Relaxed structures from a DFT study of Ni on W's site in WSe2 (P63/mmc)

They can include metastable forms and reference structures, such as a clean host or a free molecule. Learned potentials proposed many of the starting structures, and made any amorphous part.

A periodic cell (NiSe36W17, charge +1, atomic moments summing to 0.8 μB), relaxed in r2SCAN+rVV10 with forces of up to 0.14 eV/Å left:
54
Lattice="9.9001 0 0 4.95 8.5737 0 0 0 13.1509" pbc="T T T"
Se 8.286 6.711 1.534
Se 4.972 0.935 1.578
Se 6.607 3.818 1.619
Se 4.961 6.672 1.627
Se 11.547 6.707 1.579
Se 1.663 0.919 1.711
Se 3.262 3.788 1.652
Se 9.869 3.887 1.652
Se 8.359 1.015 1.754
W 3.379 1.848 3.293
W 6.533 1.924 3.287
Ni 9.97 1.911 3.296
W 4.951 4.76 3.287
W 8.175 4.904 3.273
W 11.534 4.859 3.28
W 6.682 7.482 3.3
W 13.187 7.55 3.289
W 9.907 7.629 3.287
Se 8.354 1.012 4.825
Se 1.688 0.893 4.908
Se 3.258 3.794 4.922
Se 6.616 3.818 4.946
Se 9.878 3.849 4.873
Se 4.98 0.933 5.001
Se 4.958 6.664 4.957
Se 8.302 6.683 5.039
Se 11.543 6.696 4.992
Se 3.309 1.912 8.2
Se 6.614 1.912 8.2
Se 9.912 1.913 8.199
Se 4.958 4.768 8.202
Se 8.26 4.768 8.202
Se 11.559 4.768 8.199
Se 6.609 7.627 8.202
Se 9.913 7.63 8.207
Se 13.212 7.63 8.199
W 1.664 0.965 9.862
W 4.966 0.968 9.862
W 8.269 0.966 9.862
W 3.313 3.82 9.862
W 6.615 3.821 9.863
W 9.915 3.821 9.862
W 4.964 6.679 9.862
W 8.264 6.679 9.862
W 11.57 6.678 9.862
Se 3.308 1.911 11.525
Se 6.614 1.911 11.525
Se 9.912 1.913 11.525
Se 4.958 4.768 11.523
Se 8.26 4.769 11.522
Se 11.56 4.768 11.525
Se 6.609 7.628 11.522
Se 9.914 7.628 11.517
Se 13.212 7.63 11.525

A periodic cell (NiSe36W17, charge +2), relaxed in HSE06:
54
Lattice="9.9001 0 0 4.95 8.5737 0 0 0 13.1509" pbc="T T T"
Se 8.293 6.7 1.52
Se 4.971 0.93 1.583
Se 6.604 3.813 1.629
Se 4.956 6.663 1.625
Se 11.537 6.702 1.581
Se 1.648 0.919 1.747
Se 3.27 3.794 1.656
Se 9.869 3.836 1.736
Se 8.382 1.023 1.804
W 3.391 1.855 3.289
W 6.522 1.928 3.288
Ni 10.075 2.013 3.287
W 4.953 4.762 3.287
W 8.143 4.926 3.285
W 11.553 4.871 3.284
W 6.682 7.444 3.288
W 13.188 7.532 3.286
W 9.894 7.621 3.287
Se 1.648 0.916 4.833
Se 8.381 1.024 4.77
Se 9.872 3.836 4.831
Se 3.269 3.796 4.917
Se 6.605 3.814 4.945
Se 4.954 6.662 4.948
Se 4.971 0.928 4.992
Se 11.538 6.701 4.99
Se 8.296 6.694 5.053
Se 3.306 1.909 8.212
Se 6.612 1.909 8.212
Se 9.909 1.909 8.214
Se 4.956 4.766 8.216
Se 8.258 4.766 8.215
Se 11.559 4.767 8.213
Se 6.607 7.628 8.216
Se 9.912 7.629 8.219
Se 13.209 7.628 8.213
W 1.664 0.965 9.864
W 4.965 0.967 9.862
W 8.266 0.964 9.863
W 3.312 3.819 9.863
W 6.615 3.818 9.863
W 9.915 3.819 9.861
W 4.963 6.68 9.863
W 8.265 6.679 9.863
W 11.569 6.677 9.863
Se 3.308 1.91 11.513
Se 6.61 1.909 11.513
Se 9.908 1.911 11.511
Se 4.956 4.766 11.51
Se 8.26 4.766 11.509
Se 11.557 4.766 11.513
Se 6.607 7.627 11.511
Se 9.913 7.627 11.506
Se 13.209 7.628 11.513

A periodic cell (NiSe36W17, charge +1, net moment 1 μB), relaxed in HSE06 with forces of up to 0.13 eV/Å left:
54
Lattice="9.9001 0 0 4.95 8.5737 0 0 0 13.1509" pbc="T T T"
Se 1.766 0.849 1.551
Se 4.982 0.925 1.59
Se 8.23 0.949 1.598
Se 4.946 6.646 1.607
Se 8.31 6.606 1.617
Se 11.52 6.627 1.638
Se 3.223 3.815 1.687
Se 6.606 3.851 1.663
Se 9.872 3.646 1.891
Ni 9.978 1.403 3.036
W 6.659 7.582 3.228
W 13.178 7.622 3.244
W 3.351 1.863 3.256
W 6.546 1.944 3.263
W 4.92 4.765 3.294
W 9.912 7.625 3.299
W 8.204 4.825 3.394
W 11.487 4.824 3.397
Se 8.395 1.092 4.742
Se 1.612 0.981 4.787
Se 3.271 3.787 4.948
Se 4.954 6.713 4.899
Se 4.97 0.948 4.95
Se 6.559 3.819 4.975
Se 8.238 6.757 4.995
Se 11.585 6.769 4.975
Se 9.866 4.044 5.12
Se 3.296 1.911 8.212
Se 6.6 1.912 8.212
Se 9.899 1.912 8.213
Se 4.945 4.773 8.212
Se 8.244 4.772 8.211
Se 11.549 4.773 8.208
Se 6.596 7.632 8.214
Se 9.899 7.63 8.213
Se 13.2 7.633 8.212
W 1.653 0.967 9.865
W 4.954 0.967 9.861
W 8.256 0.968 9.864
W 3.302 3.824 9.859
W 6.602 3.825 9.861
W 9.903 3.826 9.856
W 4.952 6.683 9.863
W 8.253 6.681 9.86
W 11.555 6.681 9.86
Se 3.3 1.916 11.51
Se 6.597 1.916 11.509
Se 9.898 1.918 11.511
Se 4.944 4.77 11.509
Se 8.25 4.769 11.508
Se 11.544 4.771 11.509
Se 6.599 7.627 11.51
Se 9.899 7.627 11.507
Se 13.196 7.629 11.511

A periodic cell (NiSe36W17), relaxed in HSE06:
54
Lattice="9.9001 0 0 4.95 8.5737 0 0 0 13.1509" pbc="T T T"
Se 1.811 0.807 1.459
Se 5.015 0.934 1.596
Se 3.275 3.806 1.639
Se 4.939 6.638 1.598
Se 8.337 6.611 1.584
Se 11.534 6.694 1.553
Se 6.649 3.792 1.691
Se 8.384 0.959 1.841
Se 9.946 3.745 1.823
W 3.343 1.86 3.205
W 6.632 7.543 3.159
W 6.558 1.862 3.332
W 4.939 4.758 3.283
W 8.269 4.845 3.343
W 11.601 4.91 3.319
W 13.138 7.476 3.316
W 9.926 7.622 3.279
Ni 9.428 2.2 3.515
Se 1.471 1.044 4.642
Se 4.892 0.941 4.947
Se 3.279 3.756 4.899
Se 5 6.682 4.902
Se 8.224 6.756 4.948
Se 8.205 0.893 4.958
Se 6.595 3.818 4.951
Se 9.899 3.947 4.989
Se 11.516 6.707 5.055
Se 3.304 1.898 8.211
Se 6.607 1.898 8.21
Se 9.911 1.898 8.209
Se 4.958 4.755 8.211
Se 8.257 4.759 8.211
Se 11.56 4.757 8.213
Se 6.607 7.619 8.212
Se 9.905 7.619 8.216
Se 13.21 7.615 8.213
W 1.663 0.951 9.867
W 4.962 0.956 9.863
W 8.265 0.953 9.86
W 3.313 3.807 9.863
W 6.614 3.807 9.861
W 9.913 3.807 9.859
W 4.965 6.665 9.861
W 8.26 6.667 9.863
W 11.564 6.667 9.862
Se 3.309 1.901 11.516
Se 6.611 1.899 11.514
Se 9.907 1.9 11.515
Se 4.96 4.754 11.512
Se 8.259 4.753 11.511
Se 11.556 4.756 11.511
Se 6.607 7.612 11.515
Se 9.909 7.617 11.51
Se 13.21 7.617 11.512

A periodic cell (NiSe36W17, charge -1, net moment 1 μB), relaxed in HSE06 with forces of up to 0.16 eV/Å left:
54
Lattice="9.9001 0 0 4.95 8.5737 0 0 0 13.1509" pbc="T T T"
Se 1.724 0.916 1.608
Se 4.934 0.924 1.552
Se 8.155 0.911 1.603
Se 8.308 6.614 1.626
Se 11.496 6.606 1.623
Se 4.963 6.682 1.619
Se 3.292 3.853 1.657
Se 6.651 3.853 1.673
Se 9.908 3.599 1.92
Ni 9.871 1.327 3.075
W 6.68 7.607 3.239
W 13.117 7.584 3.238
W 3.403 1.939 3.26
W 6.475 1.909 3.254
W 4.959 4.784 3.288
W 9.907 7.629 3.293
W 8.254 4.826 3.394
W 11.588 4.801 3.366
Se 1.574 1.048 4.745
Se 8.299 1.026 4.75
Se 3.332 3.824 4.95
Se 4.96 6.737 4.887
Se 4.944 0.944 4.986
Se 6.596 3.822 4.954
Se 11.557 6.721 4.977
Se 8.248 6.759 4.978
Se 9.891 3.994 5.108
Se 3.297 1.916 8.21
Se 6.603 1.916 8.21
Se 9.899 1.914 8.208
Se 4.95 4.777 8.21
Se 8.247 4.774 8.208
Se 11.552 4.773 8.208
Se 6.598 7.635 8.21
Se 9.9 7.631 8.212
Se 13.201 7.635 8.209
W 1.653 0.969 9.864
W 4.954 0.968 9.861
W 8.256 0.968 9.864
W 3.304 3.826 9.862
W 6.605 3.827 9.863
W 9.905 3.825 9.857
W 4.954 6.685 9.863
W 8.254 6.681 9.861
W 11.557 6.681 9.861
Se 3.3 1.917 11.512
Se 6.6 1.916 11.513
Se 9.9 1.919 11.516
Se 4.95 4.774 11.514
Se 8.254 4.77 11.515
Se 11.547 4.77 11.514
Se 6.601 7.63 11.513
Se 9.901 7.628 11.51
Se 13.199 7.63 11.514

A periodic cell (NiSe36W17, charge -2), relaxed in HSE06:
54
Lattice="9.9001 0 0 4.95 8.5737 0 0 0 13.1509" pbc="T T T"
Se 9.879 3.942 1.46
Se 4.965 0.942 1.601
Se 3.319 3.831 1.613
Se 6.554 3.848 1.591
Se 8.254 6.724 1.591
Se 11.562 6.721 1.577
Se 4.964 6.755 1.688
Se 1.589 1.055 1.826
Se 8.332 1.073 1.837
W 8.204 4.78 3.186
W 11.562 4.803 3.194
W 3.403 1.951 3.307
W 6.494 1.985 3.303
W 4.942 4.799 3.276
W 6.71 7.613 3.33
W 9.916 7.598 3.27
W 13.106 7.598 3.324
Ni 9.91 1.268 3.509
Se 9.891 3.531 4.608
Se 3.276 3.862 4.91
Se 6.606 3.883 4.923
Se 8.319 6.589 4.932
Se 11.502 6.598 4.948
Se 4.963 6.699 4.936
Se 1.765 0.905 4.978
Se 4.963 0.922 4.99
Se 8.158 0.934 4.958
Se 3.302 1.92 8.209
Se 6.599 1.92 8.208
Se 9.9 1.922 8.2
Se 4.948 4.777 8.204
Se 8.253 4.771 8.205
Se 11.544 4.771 8.206
Se 6.601 7.63 8.206
Se 9.9 7.631 8.21
Se 13.198 7.631 8.204
W 1.652 0.971 9.855
W 4.955 0.968 9.862
W 8.258 0.97 9.855
W 3.302 3.829 9.86
W 6.604 3.83 9.859
W 9.903 3.827 9.866
W 4.953 6.684 9.858
W 8.254 6.679 9.86
W 11.555 6.68 9.861
Se 3.297 1.916 11.512
Se 6.604 1.916 11.512
Se 9.9 1.915 11.515
Se 4.948 4.779 11.515
Se 8.249 4.773 11.52
Se 11.548 4.773 11.52
Se 6.598 7.635 11.511
Se 9.9 7.629 11.512
Se 13.201 7.636 11.512

A periodic cell (NiSe36W17, charge -3, net moment 1 μB), relaxed in HSE06 with forces of up to 0.10 eV/Å left:
54
Lattice="9.9001 0 0 4.95 8.5737 0 0 0 13.1509" pbc="T T T"
Se 9.885 3.947 1.494
Se 4.974 0.938 1.569
Se 3.291 3.808 1.64
Se 6.571 3.834 1.609
Se 8.257 6.728 1.606
Se 11.561 6.737 1.577
Se 4.961 6.712 1.678
Se 1.605 1.028 1.81
Se 8.32 1.048 1.821
W 8.222 4.799 3.204
W 11.533 4.847 3.214
W 3.426 1.89 3.308
W 6.479 1.946 3.304
W 4.941 4.774 3.279
W 6.682 7.583 3.327
W 9.92 7.631 3.279
W 13.125 7.569 3.324
Ni 9.91 1.227 3.473
Se 9.897 3.623 4.664
Se 3.258 3.836 4.895
Se 6.615 3.864 4.915
Se 8.312 6.612 4.936
Se 4.96 6.664 4.946
Se 1.754 0.906 4.971
Se 4.972 0.921 5.027
Se 8.176 0.936 4.95
Se 11.51 6.631 4.968
Se 3.302 1.914 8.206
Se 6.6 1.913 8.207
Se 9.901 1.919 8.201
Se 4.949 4.771 8.201
Se 8.253 4.765 8.201
Se 11.543 4.767 8.202
Se 6.6 7.623 8.205
Se 9.901 7.626 8.209
Se 13.198 7.628 8.202
W 1.655 0.965 9.856
W 4.955 0.965 9.862
W 8.259 0.966 9.857
W 3.302 3.824 9.859
W 6.605 3.825 9.859
W 9.901 3.826 9.867
W 4.952 6.678 9.858
W 8.254 6.672 9.861
W 11.556 6.675 9.861
Se 3.297 1.912 11.515
Se 6.604 1.911 11.515
Se 9.902 1.913 11.517
Se 4.948 4.772 11.518
Se 8.248 4.768 11.525
Se 11.547 4.769 11.524
Se 6.598 7.628 11.512
Se 9.901 7.624 11.514
Se 13.201 7.631 11.514

A periodic cell (NiSe36W17, charge -4), relaxed in HSE06:
54
Lattice="9.9001 0 0 4.95 8.5737 0 0 0 13.1509" pbc="T T T"
Se 4.974 0.927 1.524
Se 6.601 3.829 1.644
Se 9.889 3.855 1.642
Se 8.28 6.684 1.606
Se 11.525 6.699 1.578
Se 1.663 0.957 1.728
Se 8.253 0.98 1.739
Se 3.258 3.794 1.668
Se 4.955 6.664 1.657
Ni 9.903 1.087 3.316
W 3.442 1.839 3.289
W 6.454 1.904 3.291
W 4.937 4.755 3.286
W 8.255 4.825 3.27
W 11.511 4.867 3.276
W 6.686 7.546 3.296
W 13.108 7.528 3.296
W 9.908 7.653 3.286
Se 1.683 0.935 4.876
Se 8.231 0.965 4.867
Se 3.251 3.797 4.899
Se 6.613 3.834 4.917
Se 9.892 3.796 4.863
Se 4.955 6.654 4.933
Se 8.289 6.666 4.963
Se 11.515 6.683 4.995
Se 4.97 0.925 5.053
Se 3.298 1.91 8.205
Se 6.601 1.903 8.203
Se 9.902 1.913 8.21
Se 4.95 4.762 8.201
Se 8.248 4.762 8.196
Se 11.542 4.761 8.195
Se 6.595 7.612 8.204
Se 9.901 7.619 8.211
Se 13.198 7.624 8.203
W 1.66 0.95 9.86
W 4.954 0.963 9.863
W 8.252 0.961 9.864
W 3.298 3.821 9.863
W 6.604 3.81 9.864
W 9.899 3.83 9.867
W 4.949 6.67 9.864
W 8.246 6.663 9.865
W 11.557 6.661 9.864
Se 3.299 1.909 11.521
Se 6.599 1.904 11.527
Se 9.905 1.91 11.518
Se 4.949 4.763 11.527
Se 8.244 4.763 11.532
Se 11.544 4.762 11.532
Se 6.596 7.618 11.522
Se 9.902 7.62 11.517
Se 13.197 7.626 11.522

A periodic cell (NiSe36W17, charge -4, net moment 2 μB), relaxed in HSE06 with forces of up to 0.20 eV/Å left:
54
Lattice="9.9001 0 0 4.95 8.5737 0 0 0 13.1509" pbc="T T T"
Se 1.787 0.91 1.557
Se 4.971 0.937 1.565
Se 8.132 0.927 1.561
Se 8.295 6.622 1.65
Se 11.519 6.642 1.614
Se 4.957 6.676 1.63
Se 3.262 3.835 1.682
Se 6.613 3.86 1.656
Se 9.9 3.644 1.892
Ni 9.903 1.286 3.086
W 3.417 1.885 3.273
W 6.485 1.938 3.271
W 4.943 4.784 3.293
W 6.656 7.61 3.254
W 9.92 7.64 3.296
W 13.142 7.591 3.254
W 8.225 4.798 3.363
W 11.54 4.851 3.359
Se 1.646 1.016 4.824
Se 8.275 1.039 4.815
Se 3.296 3.811 4.932
Se 4.957 6.718 4.907
Se 4.972 0.949 4.995
Se 6.572 3.834 4.957
Se 8.248 6.725 4.955
Se 11.568 6.743 4.988
Se 9.897 3.948 5.072
Se 3.296 1.914 8.196
Se 6.604 1.913 8.2
Se 9.9 1.918 8.203
Se 4.951 4.779 8.203
Se 8.249 4.775 8.192
Se 11.549 4.774 8.193
Se 6.599 7.633 8.2
Se 9.9 7.634 8.205
Se 13.199 7.639 8.195
W 1.659 0.965 9.861
W 4.951 0.974 9.86
W 8.251 0.961 9.862
W 3.298 3.824 9.859
W 6.608 3.825 9.859
W 9.901 3.835 9.855
W 4.95 6.691 9.86
W 8.251 6.677 9.858
W 11.559 6.678 9.858
Se 3.298 1.917 11.522
Se 6.603 1.915 11.521
Se 9.901 1.92 11.515
Se 4.951 4.776 11.515
Se 8.25 4.771 11.521
Se 11.545 4.772 11.521
Se 6.602 7.631 11.52
Se 9.902 7.63 11.512
Se 13.197 7.634 11.524

A periodic cell (NiSe36W17, charge -2, net moment 2 μB), relaxed in HSE06 with forces of up to 0.15 eV/Å left:
54
Lattice="9.9001 0 0 4.95 8.5737 0 0 0 13.1509" pbc="T T T"
Se 4.971 0.935 1.526
Se 9.882 4.005 1.462
Se 3.28 3.79 1.647
Se 6.592 3.816 1.624
Se 8.244 6.772 1.597
Se 11.571 6.766 1.583
Se 4.958 6.695 1.671
Se 1.599 1.041 1.823
Se 8.318 1.063 1.83
W 8.245 4.847 3.185
W 11.522 4.861 3.199
W 3.462 1.847 3.312
W 6.438 1.897 3.311
W 4.943 4.757 3.279
W 6.653 7.586 3.329
W 13.158 7.582 3.326
W 9.915 7.667 3.276
Ni 9.906 1.3 3.495
Se 9.895 3.644 4.656
Se 3.237 3.822 4.876
Se 6.644 3.85 4.889
Se 8.307 6.634 4.938
Se 1.756 0.909 4.972
Se 8.17 0.939 4.956
Se 4.956 6.643 4.952
Se 11.514 6.645 4.952
Se 4.967 0.911 5.072
Se 3.301 1.918 8.205
Se 6.601 1.919 8.206
Se 9.9 1.923 8.2
Se 4.948 4.774 8.201
Se 8.254 4.771 8.202
Se 11.544 4.771 8.202
Se 6.599 7.629 8.204
Se 9.9 7.63 8.209
Se 13.199 7.632 8.201
W 1.652 0.97 9.854
W 4.954 0.969 9.859
W 8.258 0.969 9.854
W 3.302 3.827 9.856
W 6.604 3.829 9.857
W 9.903 3.828 9.864
W 4.952 6.682 9.856
W 8.253 6.679 9.858
W 11.556 6.68 9.858
Se 3.296 1.916 11.51
Se 6.604 1.916 11.51
Se 9.9 1.916 11.514
Se 4.948 4.775 11.512
Se 8.247 4.774 11.517
Se 11.55 4.774 11.516
Se 6.596 7.634 11.508
Se 9.901 7.629 11.508
Se 13.201 7.634 11.51

A periodic cell (NiSe36W17, charge -2, net moment 4 μB), relaxed in HSE06 with forces of up to 0.23 eV/Å left:
54
Lattice="9.9001 0 0 4.95 8.5737 0 0 0 13.1509" pbc="T T T"
Se 9.895 4.019 1.46
Se 4.962 0.952 1.596
Se 3.288 3.792 1.634
Se 6.599 3.805 1.63
Se 8.229 6.77 1.594
Se 11.584 6.773 1.592
Se 1.619 1.007 1.743
Se 4.952 6.7 1.661
Se 8.304 1.04 1.76
W 8.263 4.857 3.186
W 11.522 4.858 3.19
W 3.368 1.851 3.295
W 6.532 1.879 3.298
W 4.94 4.768 3.273
W 6.616 7.594 3.328
W 9.906 7.641 3.27
W 13.185 7.601 3.328
Ni 9.912 1.388 3.544
Se 9.894 3.67 4.675
Se 3.244 3.817 4.87
Se 6.645 3.834 4.873
Se 8.291 6.64 4.934
Se 11.523 6.647 4.941
Se 1.777 0.886 5.038
Se 4.962 0.931 4.98
Se 8.142 0.908 5.04
Se 4.952 6.642 4.958
Se 3.3 1.916 8.206
Se 6.599 1.915 8.206
Se 9.9 1.92 8.203
Se 4.948 4.771 8.207
Se 8.252 4.77 8.206
Se 11.545 4.77 8.204
Se 6.599 7.628 8.204
Se 9.898 7.63 8.21
Se 13.199 7.631 8.203
W 1.655 0.966 9.855
W 4.954 0.97 9.86
W 8.256 0.967 9.855
W 3.302 3.824 9.859
W 6.606 3.824 9.859
W 9.904 3.828 9.864
W 4.953 6.683 9.858
W 8.251 6.68 9.86
W 11.558 6.68 9.859
Se 3.295 1.912 11.513
Se 6.604 1.912 11.514
Se 9.9 1.913 11.512
Se 4.949 4.772 11.511
Se 8.247 4.772 11.516
Se 11.55 4.773 11.517
Se 6.597 7.634 11.512
Se 9.9 7.629 11.509
Se 13.2 7.634 11.511

A periodic cell (NiSe36W17, net moment 2 μB), relaxed in HSE06 with forces of up to 0.12 eV/Å left:
54
Lattice="9.9001 0 0 4.95 8.5737 0 0 0 13.1509" pbc="T T T"
Se 1.745 0.888 1.576
Se 4.96 0.92 1.575
Se 8.184 0.926 1.586
Se 8.309 6.609 1.619
Se 11.506 6.612 1.628
Se 4.956 6.665 1.61
Se 3.255 3.837 1.675
Se 6.627 3.854 1.668
Se 9.885 3.603 1.911
Ni 9.915 1.351 3.043
W 6.668 7.599 3.232
W 13.149 7.608 3.237
W 3.377 1.901 3.256
W 6.522 1.925 3.256
W 4.941 4.78 3.29
W 9.906 7.619 3.296
W 8.235 4.825 3.39
W 11.536 4.819 3.388
Se 8.351 1.065 4.742
Se 1.583 1.026 4.76
Se 3.306 3.807 4.95
Se 4.957 6.728 4.891
Se 4.96 0.944 4.96
Se 6.579 3.818 4.959
Se 8.242 6.755 4.987
Se 11.573 6.752 4.98
Se 9.882 4.013 5.116
Se 3.297 1.914 8.213
Se 6.602 1.914 8.213
Se 9.899 1.914 8.212
Se 4.948 4.776 8.213
Se 8.246 4.773 8.211
Se 11.55 4.773 8.209
Se 6.597 7.634 8.214
Se 9.9 7.631 8.214
Se 13.201 7.634 8.213
W 1.653 0.968 9.866
W 4.954 0.968 9.863
W 8.256 0.968 9.867
W 3.303 3.826 9.863
W 6.604 3.826 9.864
W 9.904 3.825 9.859
W 4.954 6.684 9.865
W 8.253 6.681 9.862
W 11.556 6.681 9.862
Se 3.301 1.917 11.513
Se 6.599 1.917 11.514
Se 9.9 1.919 11.517
Se 4.947 4.772 11.514
Se 8.252 4.77 11.514
Se 11.546 4.77 11.513
Se 6.601 7.628 11.514
Se 9.9 7.628 11.51
Se 13.197 7.629 11.515

A periodic cell (NiSe36W17, net moment 4 μB), relaxed in HSE06 with forces of up to 0.21 eV/Å left:
54
Lattice="9.9001 0 0 4.95 8.5737 0 0 0 13.1509" pbc="T T T"
Se 4.961 0.934 1.593
Se 6.606 3.822 1.645
Se 4.954 6.67 1.637
Se 8.269 6.7 1.597
Se 11.543 6.699 1.597
Se 1.638 0.958 1.701
Se 8.296 0.992 1.726
Se 3.281 3.808 1.65
Se 9.884 3.817 1.692
Ni 9.917 1.639 3.3
W 3.365 1.879 3.287
W 6.529 1.906 3.288
W 4.942 4.766 3.286
W 8.233 4.848 3.281
W 11.547 4.841 3.281
W 6.637 7.572 3.288
W 9.906 7.628 3.285
W 13.174 7.574 3.288
Se 1.646 0.95 4.883
Se 8.285 0.985 4.861
Se 3.278 3.809 4.919
Se 6.608 3.824 4.925
Se 9.886 3.794 4.855
Se 4.954 6.667 4.938
Se 4.959 0.932 4.981
Se 8.273 6.691 4.973
Se 11.54 6.692 4.973
Se 3.298 1.91 8.207
Se 6.601 1.91 8.207
Se 9.899 1.911 8.206
Se 4.948 4.767 8.207
Se 8.25 4.766 8.206
Se 11.547 4.766 8.205
Se 6.598 7.626 8.207
Se 9.899 7.626 8.21
Se 13.2 7.627 8.206
W 1.653 0.963 9.857
W 4.954 0.964 9.858
W 8.256 0.963 9.857
W 3.302 3.82 9.858
W 6.605 3.82 9.858
W 9.904 3.819 9.858
W 4.954 6.678 9.858
W 8.253 6.676 9.858
W 11.556 6.676 9.857
Se 3.298 1.909 11.509
Se 6.601 1.91 11.509
Se 9.899 1.91 11.509
Se 4.948 4.767 11.508
Se 8.25 4.767 11.51
Se 11.548 4.767 11.51
Se 6.598 7.626 11.508
Se 9.9 7.625 11.505
Se 13.2 7.627 11.509

A periodic cell (NiSe36W17, charge -3, net moment 3 μB), relaxed in HSE06 with forces of up to 0.18 eV/Å left:
54
Lattice="9.9001 0 0 4.95 8.5737 0 0 0 13.1509" pbc="T T T"
Se 4.959 0.936 1.531
Se 9.896 4.001 1.471
Se 3.297 3.792 1.639
Se 6.607 3.803 1.635
Se 8.232 6.779 1.601
Se 11.581 6.767 1.592
Se 4.959 6.702 1.662
Se 1.637 1.032 1.756
Se 8.252 1.034 1.761
W 8.271 4.866 3.186
W 11.541 4.854 3.194
W 3.45 1.844 3.299
W 6.441 1.857 3.303
W 4.95 4.768 3.273
W 6.624 7.611 3.326
W 13.177 7.591 3.328
W 9.909 7.672 3.273
Ni 9.887 1.351 3.52
Se 9.896 3.662 4.67
Se 3.251 3.82 4.869
Se 6.656 3.833 4.868
Se 8.291 6.648 4.931
Se 11.523 6.645 4.941
Se 1.789 0.912 5.021
Se 4.953 0.915 5.048
Se 8.105 0.909 5.029
Se 4.961 6.647 4.957
Se 3.301 1.917 8.203
Se 6.6 1.915 8.203
Se 9.9 1.921 8.201
Se 4.949 4.772 8.202
Se 8.254 4.77 8.202
Se 11.545 4.77 8.202
Se 6.598 7.63 8.201
Se 9.9 7.631 8.207
Se 13.2 7.634 8.199
W 1.654 0.967 9.855
W 4.954 0.97 9.861
W 8.256 0.969 9.856
W 3.303 3.825 9.859
W 6.605 3.825 9.859
W 9.903 3.828 9.866
W 4.952 6.682 9.858
W 8.251 6.679 9.86
W 11.558 6.68 9.859
Se 3.296 1.914 11.517
Se 6.604 1.913 11.518
Se 9.901 1.914 11.518
Se 4.951 4.773 11.516
Se 8.248 4.773 11.522
Se 11.55 4.774 11.521
Se 6.596 7.634 11.514
Se 9.902 7.628 11.512
Se 13.201 7.635 11.515

A periodic cell (NiSe36W17, charge -1, net moment 3 μB), relaxed in HSE06 with forces of up to 0.17 eV/Å left:
54
Lattice="9.9001 0 0 4.95 8.5737 0 0 0 13.1509" pbc="T T T"
Se 9.89 4.029 1.455
Se 4.963 0.947 1.589
Se 3.284 3.791 1.637
Se 6.6 3.81 1.631
Se 8.234 6.771 1.591
Se 11.577 6.776 1.584
Se 4.952 6.689 1.661
Se 1.572 1.021 1.81
Se 8.346 1.056 1.811
W 8.265 4.857 3.19
W 11.515 4.859 3.188
W 3.385 1.86 3.312
W 6.521 1.895 3.308
W 4.941 4.765 3.278
W 6.627 7.576 3.33
W 9.907 7.644 3.274
W 13.177 7.583 3.329
Ni 9.91 1.335 3.511
Se 9.89 3.661 4.669
Se 3.239 3.823 4.878
Se 6.644 3.841 4.885
Se 8.297 6.64 4.945
Se 11.514 6.642 4.949
Se 1.74 0.892 4.998
Se 4.967 0.923 5.009
Se 8.195 0.923 4.979
Se 4.952 6.632 4.965
Se 3.3 1.917 8.205
Se 6.6 1.917 8.206
Se 9.9 1.922 8.201
Se 4.948 4.772 8.203
Se 8.253 4.771 8.203
Se 11.545 4.771 8.203
Se 6.599 7.628 8.205
Se 9.899 7.63 8.209
Se 13.199 7.63 8.203
W 1.652 0.969 9.853
W 4.954 0.968 9.857
W 8.258 0.969 9.853
W 3.303 3.826 9.856
W 6.604 3.827 9.856
W 9.903 3.827 9.862
W 4.953 6.681 9.856
W 8.253 6.68 9.857
W 11.556 6.681 9.857
Se 3.296 1.914 11.508
Se 6.603 1.915 11.508
Se 9.9 1.915 11.51
Se 4.948 4.773 11.509
Se 8.246 4.774 11.511
Se 11.551 4.774 11.512
Se 6.596 7.634 11.507
Se 9.9 7.63 11.506
Se 13.202 7.634 11.507

A periodic cell (NiSe36W17, charge -1, net moment 5 μB), relaxed in HSE06:
54
Lattice="9.9001 0 0 4.95 8.5737 0 0 0 13.1509" pbc="T T T"
Se 4.956 0.944 1.614
Se 6.61 3.812 1.647
Se 4.954 6.674 1.647
Se 8.268 6.683 1.61
Se 11.542 6.684 1.613
Se 1.647 0.94 1.666
Se 8.273 0.964 1.68
Se 3.283 3.803 1.651
Se 9.889 3.826 1.663
W 3.338 1.876 3.286
W 6.552 1.892 3.285
Ni 9.936 1.933 3.287
W 4.944 4.758 3.286
W 8.242 4.822 3.286
W 11.542 4.814 3.286
W 6.643 7.583 3.286
W 9.903 7.625 3.286
W 13.165 7.583 3.286
Se 1.648 0.939 4.907
Se 8.277 0.965 4.887
Se 3.283 3.803 4.921
Se 6.61 3.811 4.924
Se 9.889 3.828 4.912
Se 4.954 6.674 4.925
Se 4.957 0.943 4.958
Se 8.269 6.683 4.962
Se 11.543 6.684 4.959
Se 3.297 1.904 8.205
Se 6.601 1.903 8.205
Se 9.899 1.905 8.205
Se 4.948 4.762 8.207
Se 8.25 4.761 8.205
Se 11.548 4.761 8.204
Se 6.598 7.621 8.205
Se 9.899 7.621 8.209
Se 13.199 7.622 8.205
W 1.653 0.956 9.858
W 4.954 0.959 9.858
W 8.255 0.957 9.858
W 3.301 3.813 9.858
W 6.605 3.813 9.858
W 9.903 3.814 9.858
W 4.953 6.673 9.858
W 8.251 6.671 9.858
W 11.556 6.671 9.858
Se 3.297 1.903 11.512
Se 6.601 1.903 11.512
Se 9.899 1.904 11.511
Se 4.948 4.761 11.509
Se 8.249 4.761 11.511
Se 11.548 4.761 11.511
Se 6.598 7.621 11.511
Se 9.9 7.62 11.507
Se 13.199 7.622 11.511
